Simulation summary

C<sub>2</sub>CoFe<sub>3</sub>Mn<sub>2</sub>Sc<sub>2</sub> (space group Fmmm) was studied in DFT (PBEsol), where its v<sub>t</sub> (polycrystal) equals 3.926 km/s and its θ<sub>D</sub> from elastic constants equals 586.6 K.

Sc4Ir7Ge6 (space group Im-3m) was studied in HSE06 hybrid DFT, where its D(E) averaged from about 0.4 eV below to about 0.4 eV above E<sub>F</sub> equals 0.313 states/eV per atom.

Neutral boron in an interstitial position (B<sub>i</sub>) in Au<sub>4</sub>BiIn<sub>10</sub> (space group P-1) (30-atom cell) was studied in r2SCAN meta-GGA, where its maximum host-atom displacement equals 1.153 Å.

Within HSE06 hybrid DFT, the neutral lanthanum vacancy (VLa) (next to 14 Ga and 2 Mg) in Ga<sub>9</sub>La<sub>3</sub>Mg<sub>2</sub> (space group C2/m) (28-atom cell) is found to have a D(E) averaged from about 0.4 eV below to about 0.4 eV above E<sub>F</sub> of 0.323 states/eV per atom.

GaIn<sub>5</sub>Sb<sub>6</sub>(100) surface (space group C2) (20.5 Å film) was studied in r2SCAN+D4, where its calculated minimum direct band gap equals 0.600 eV.

A nitrogen dopant on an oxygen site (N<sub>O</sub>) (site 2 of 2) in AlO<sub>6</sub>Sc<sub>2</sub>V (space group R3) (16.7% N) was studied in r2SCAN meta-GGA, where its calculated HOMO-LUMO energy gap ΔE<sub>HL</sub> equals 1.265 eV.

Al<sub>4</sub>GaInSb<sub>6</sub> (space group Pm) was studied in r2SCAN+rVV10, where its calculated largest energy gap near the Fermi level equals 1.036 eV and its calculated HOMO-LUMO energy gap ΔE<sub>HL</sub> equals 1.036 eV.

Within TM, a bromine dopant on a selenium site (BrSe) (site 1 of 3) in ordered Hf<sub>0.5</sub>Zr<sub>0.5</sub>Se<sub>1.5</sub>Te<sub>0.5</sub> (space group P-3m1) (1 in 18) is found to have a D(E) averaged from about 0.4 eV below to about 0.4 eV above E<sub>F</sub> of 0.293 states/eV per atom.

GaPu<sub>2</sub>Zn<sub>3</sub> (space group R-3m) was studied in DFT-LDA (remark: doubtful: it includes the strain energy of another functional's geometry), where its formation energy per atom equals -0.3 eV per atom.

Cr<sub>2</sub>RuV<sub>3</sub>(101) surface (space group P4/mmm) (8.3 Å film) was studied in HSEsol (remark: doubtful: it includes the strain energy of another functional's geometry), where its specific surface energy equals 3.7 J/m².

An yttrium dopant on a lutetium site (YLu) in lutetium aluminum garnet (Al<sub>5</sub>Lu<sub>3</sub>O<sub>12</sub>) (1 in 12) was studied in HSE06 hybrid DFT, where its unit-cell edge length a equals 11.91 Å, its doped-site bond distance d<sub>avg</sub>, averaged over the 8 nearest neighbours equals 2.362 Å and its relative change in mean atomic volume equals 0.186 %.

W3FeS4 (space group P-1) was studied in r2SCAN meta-GGA, where its net spin moment equals 0.5 μB per atom.

Within DFT-LDA, Sb<sub>2</sub>SnTi<sub>6</sub> (space group P-62m) is found to have a D(E) averaged from about 0.2 eV below to about 0.2 eV above E<sub>F</sub> of 0.741 states/eV per atom.

Within HSE06 hybrid DFT, an arsenic dopant on a sulfur site (AsS) in FGdS (space group P4/nmm) (1 in 8) (remark: doubtful) is found to have a calculated largest energy gap near the Fermi level of 0.735 eV. When undoped FGdS (P4/nmm) is measured, the band gap is 2.53 eV (optical absorption edge).

Within r2SCAN meta-GGA, Br substituting for C (site 5 of 5) in SiC (space group P3m1) (1 in 20) is found to have a unit-cell edge length a of 3.115 Å, a c-axis lattice parameter of 12.78 Å, a doped-site bond distance d<sub>avg</sub>, averaged over the 4 nearest neighbours of 2.427 Å and a relative change in mean atomic volume of 4.052 %.

Within HSE06 hybrid DFT, Ag<sub>2</sub>SeTe<sub>2</sub>(100) surface (space group C2/m) (10.4 Å film) is found to have a work function φ of 5.3 eV.